GFN1-xTB (tight binding) predicts that beta-Sn (space group I41/amd) (+2.4% biaxial strain in the (100) plane) (remark: doubtful) has a volume of 21.9 Å³/atom. As measured, unstrained Sn (I41/amd) has a volume of 27.05 Å³/atom (diffraction).
PBEsol+D3(BJ) gives ordered Cd0.5Zn0.5Te (space group P3m1, No. 156) an energy relative to the R3m structure of 5.29 meV/atom.